| formula | space group | case | theory | remark | result | experimental value |
|---|---|---|---|---|---|---|
| tetragonal SrC2 | I4/mmm | (110) surface, 8.7 Å film | HSE06@PBE | - | theoretical energy gap 3.04 eV | - |
| PbGeSi$_{6}$C$_{6}$Sn$_{2}$ | Pm | two-dimensional crystal, 1 monolayer | rVV10 | doubtful | work function Φ 3.90 eV | - |
| TiVMnFe | P4mm | (110)-oriented surface, 4.1 Å thick film | SevenNet-l3i5 (machine-learned potential) | - | E$_{surf}$ 2.24 J/m2 | - |
| wurtzite GaN | P63mc | (10-10) surface, 8.4 Å film | PBE | - | E$_{vac}$ − E$_{CBM}$ 4.17 eV | electron affinity 4.06 eV ((10-10) face, scanning tunnelling spectroscopy in vacuum) |
| alpha-quartz germanium dioxide | P3$_{1}$21 | (0001)-oriented surface, 7.7 Å thick film | HSE06@PBE | - | E$_{vac}$ − E$_{CBM}$ 5.42 eV | - |
| CoNiSi$_{4}$ | R-3m | (11-20)-oriented surface, 3.8 Å thick film | PBEsol | - | ⟨d$_{NN}$⟩ 2.278 Å; z$_{max}$ − z$_{min}$ of the slab's atomic positions 2.064 Å; minimum nearest-neighbour distance 2.263 Å | - |
| TiMoCo2Si2 | Pmn21 | (100) surface, 3.6 Å film | revPBE | - | theoretical energy gap 0.00 eV | - |
| zinc blende ZnSe | - | Al$_{\mathrm{Zn}}$ center, substituted fraction x = 1/16 | PBE | - | substitution energy 0.87 eV | - |
| InHF$_{2}$ | P4/mmm | O$_{\mathrm{F}}$ center, doped with 12.5% oxygen | PBE | doubtful | maximum spin magnetic moment on a single atom 0.718 μ_B | - |
| C54 TiSi2 | Fddd | Nb substituting for Ti, 8.33% Nb | vdW-DF-cx | - | electronic density of states near the Fermi level (within about 0.4 eV) 0.339 states/eV per atom | - |
| Co$_{2}$Ni$_{2}$SiGe | Pm | Pt$_{\mathrm{Ni}}$ center (next to 5 Co, 2 Ge, 3 Ni and 3 Si), doped with 12.5% platinum | PBE | - | electronic density of states near the Fermi level (within about 0.4 eV) 0.728 states/eV per atom; spin polarisation of the electronic states near the Fermi level -24.10 %; net magnetic moment of the simulation cell (spin only) 3.777 μ_B; maximum spin magnetic moment on a single atom 0.597 μ_B | - |
| InGa$_{2}$P$_{3}$ | P3m1 | - | PBEsol+D3 | doubtful: it includes the strain energy of another functional's geometry | formation energy -0.31 eV atom⁻¹ | - |
| Mo$_{3}$B$_{2}$ | P4/mbm | C$_{\mathrm{B}}$ center, substituted fraction x = 1/12 | PBE | - | substitution energy 1.90 eV | - |
| ZrTa$_{2}$C$_{3}$ | Pmmn | (010)-oriented surface, 4.6 Å thick film | MACE-MPA-0 (machine-learned potential) | - | E$_{surf}$ 2.01 J/m2 | - |
| MgSc$_{2}$Al | - | thin film exposing the (110) face, ca. 7 Å thick | PBEsol | - | electronic density of states near the Fermi level (within about 0.2 eV) 0.940 states/eV per atom | - |
| Ga$_{3}$AsSb$_{2}$ | Imm2 | (010)-oriented surface, 6.3 Å thick film | PBE | - | valence band maximum below the vacuum level 4.80 eV | - |
| V$_{2}$C (divanadium carbide) | P-3m1 | - | LDA | doubtful: it includes the strain energy of another functional's geometry | formation energy -0.51 eV atom⁻¹ | V2C (phase not stated): formation enthalpy -147.5 kJ/mol (298 K) |
| C14 SrMg$_{2}$ | P6$_{3}$/mmc | (10-10)-oriented surface, 5.6 Å thick film | WC | - | electronic density of states near the Fermi level (within about 0.2 eV) 0.819 states/eV per atom | - |
| Si$_{3}$CSn$_{2}$ | P3m1 | Co$_{\mathrm{Si}}$ center (next to 1 Si and 3 Sn), substituted fraction x = 1/12 | LDA | doubtful: it includes the strain energy of another functional's geometry | substitution energy 0.96 eV | - |
| Nb3MoS8 | R3m | sheet, 2 layers | PBE+D3(BJ) | - | work function Φ 6.10 eV | - |
| CdMnS2 | R3m | (11-20) surface, 8.2 Å film | HSE06 | not the ground state | valence band maximum below the vacuum level 5.86 eV | - |
| Cd$_{6}$Te$_{3}$S$_{2}$Se | Cm | - | PBEsol | - | average distance from S to its 4 nearest neighbors 2.557 Å; average distance from Te to its 4 nearest neighbors 2.791 Å | - |
| PbSnO$_{3}$ (lead metastannate) | R3c | - | PBEsol | - | a 5.775 Å; cell length c 14.09 Å | - |
| WMo3Se8 | Pmm2 | neutral Se-on-Mo antisite (site 1 of 3), 24-atom cell | HSE06 | doubtful | net magnetic moment of the simulation cell (spin only) 0.500 μ_B; maximum spin magnetic moment on a single atom 0.562 μ_B | - |
| zircon-type hafnium silicate | - | (110)-oriented surface, 7.0 Å thick film | HSE06@PBE | - | valence band maximum below the vacuum level 9.14 eV | - |
| Hg$_{2}$ZnS$_{2}$Se | P3m1 | (11-20)-oriented surface, 8.3 Å thick film | PBEsol+D3(BJ) | - | theoretical energy gap 0.99 eV | - |
| ordered GaP$_{0.5}$As$_{0.5}$ | P3m1 | (11-20)-oriented surface, 7.8 Å thick film | PET-OMAD-S (machine-learned potential) | - | E$_{surf}$ 0.66 J/m2 | - |
| HfGe$_{2}$ (hafnium digermanide) | Cmcm | (001)-oriented surface, 7.5 Å thick film | vdW-DF | doubtful: it includes the strain energy of another functional's geometry | E$_{surf}$ 0.89 J/m2 | - |
| fcc silver | - | (001)-oriented surface, 10.1 Å thick film | PBEsol | - | work function Φ 4.41 eV | work function 4.64 eV (fcc, single crystal, (001) face) |
| SnMoS$_{2}$Se$_{2}$ | P3m1 | Sb$_{\mathrm{Sn}}$ center, substituted fraction x = 1/4 | LDA | - | substitution energy 0.31 eV | - |
| Pd$_{5}$AlI$_{2}$ | I4/mmm | two-dimensional crystal, 1 monolayer | PBE+D3(BJ) | - | formation energy -0.43 eV atom⁻¹ | - |
| HgS (mercury sulfide) | P6$_{3}$mc | with +0.75% equibiaxial strain applied parallel to (0001) | PBEsol | - | a 4.196 Å; cell length c 13.51 Å | - |